First-principles data

## SnGeSi5C3 in Cm
DFT-PBEsol results
cell volume per atom: 15.0 Å3/atom

## Mg2La3In4 in C2/m
DFT-PBEsol results
cell volume per atom: 27.4 Å3/atom

## CdHg4Se2Te3 in I-4m2
DFT-PBEsol results
cell volume per atom: 32.1 Å3/atom

## Na4Lu4Se5S3 in Cm
DFT-HSE06 results
cell volume per atom: 23.8 Å3/atom

## InGa4Sb5 in Imm2
MACE-MPA-0+D3(BJ) (machine-learned potential) results
cell volume per atom: 29.8 Å3/atom

## BaZrIr in P4/nmm
DFT-PBEsol results
cell volume per atom: 26.9 Å3/atom

## Rb3TiCl6 in R-3
DFT-PBEsol results
cell volume per atom: 31.1 Å3/atom

## Y3CoTe in P21/m
DFT-r2SCAN results
cell volume per atom: 26.0 Å3/atom

## Hf3Zr2Ti2N7 in C2/m
DFT-r2SCAN results
cell volume per atom: 11.2 Å3/atom

## Cd2Al8Sb2AsP5Se2 in Pm
DFT-PBEsol results
cell volume per atom: 23.6 Å3/atom

## NbNiSi2 in P4/nmm
PET-OMat-S (machine-learned potential) results
cell volume per atom: 13.9 Å3/atom

## Li3PS2O2 in Fmm2
MACE-MPA-0 (machine-learned potential) results
remark: doubtful: it relaxed to a cell whose proportions differ from the given one's by over 8%
cell volume per atom: 14.4 Å3/atom

## Ir2Ni in I4/mmm
vdW-DF-cx results
cell volume per atom: 13.0 Å3/atom

## ytterbium orthoniobate in I41/amd
DFT-PBEsol results
cell volume per atom: 13.8 Å3/atom

## NbCr2 in P63/mmc
DFT-PBEsol results
cell volume per atom: 13.5 Å3/atom
experiment: NbCr2 (Fd-3m): volume = 14.13 Å³/atom (diffraction)

## Ti4C2SnPb in P2/m
DFT-r2SCAN results
cell volume per atom: 15.4 Å3/atom

## Nb3Ag2 in Fmmm
BEEF-vdW results
cell volume per atom: 18.2 Å3/atom

## Ba4Mg4Si3Ge in Pm
DFT-r2SCAN results
cell volume per atom: 27.9 Å3/atom

## BaFeO6I in P312
r2SCAN+rVV10 results
remark: not the ground state
cell volume per atom: 15.0 Å3/atom

## Ag5ZnP in P4/mmm
r2SCAN+SOC results
cell volume per atom: 17.5 Å3/atom

## ZrAgPdSn in F-43m
DFT-PBEsol results
cell volume per atom: 18.2 Å3/atom

## Hf5In in P4/mmm
DFT-PBEsol results
cell volume per atom: 21.5 Å3/atom

## SrRhGe3 in I4mm
DFT-r2SCAN results
cell volume per atom: 20.1 Å3/atom

## Al5Ga3Sb4As4 in Cm
DFT-r2SCAN results
cell volume per atom: 26.6 Å3/atom

## ZrNb2C3 in Immm
PET-OMAD-S (machine-learned potential) results
cell volume per atom: 11.5 Å3/atom

## MoWPt4 in Pmmn
DFT-PBEsol results
cell volume per atom: 14.9 Å3/atom

## BaIn2O4 in P21/m
DFT-r2SCAN results
cell volume per atom: 15.8 Å3/atom
experiment: BaIn2O4 (P21/c): volume = 14.68 Å³/atom (diffraction)

## MoCu4Ni3 in Pmm2
r2SCAN+rVV10 results
cell volume per atom: 11.6 Å3/atom

## AgBiOSe in P4/nmm
DFT-r2SCAN results
cell volume per atom: 19.1 Å3/atom

## Zr4PtCu in I422
PET-MAD-S 1.6 (machine-learned potential) results
cell volume per atom: 19.8 Å3/atom

## Pb4Zn3SnSe4Te4 in C2/m
DFT-r2SCAN results
cell volume per atom: 27.9 Å3/atom

## TiNb2Ge2 in P4/mbm
DFT-r2SCAN results
cell volume per atom: 16.4 Å3/atom